PET-MAD-S 1.6 (machine-learned potential) run on orthorhombic PdNiSi2 (#31), under biaxial strain of +2% in the (010) plane finished: mean atomic volume = 13.7 Å³/atom
GFN1-xTB (tight binding) run on monoclinic ordered WS1.5Se0.5 (#8), under biaxial strain of +1% in the (100) plane finished: mean atomic volume = 17.6 Å³/atom
PBEsol run on orthorhombic HgZnPI (#25), under biaxial strain of +2% in the (001) plane finished: mean atomic volume = 28.6 Å³/atom
PBE run on monoclinic yttrium oxyorthogermanate (#15), under biaxial strain of -0.8% in the (001) plane finished: mean atomic volume = 14.5 Å³/atom [observed: unstrained Y2GeO5 (C2/c): volume 14.09 Å³/atom (300 K, diffraction)]
PET-OMAD-S+D3(BJ) (machine-learned potential) run on orthorhombic Hg2ZnTe3 (#44), under biaxial strain of -0.75% in the (010) plane finished: mean atomic volume = 30.8 Å³/atom
PBE+D3(BJ) run on monoclinic ordered As2S1.5Te1.5 (#10) finished: mean atomic volume = 23.4 Å³/atom
PET-OMat-S+D3(BJ) (machine-learned potential) run on NaCl (P63/mmc), started as wurtzite finished: mean atomic volume = 26.5 Å³/atom [observed: NaCl (Fm-3m): volume 22.43 Å³/atom (diffraction)]
r²SCAN run on cubic Rb2InCuCl6 (#225), under biaxial strain of -1.2% in the (001) plane finished: mean atomic volume = 25.6 Å³/atom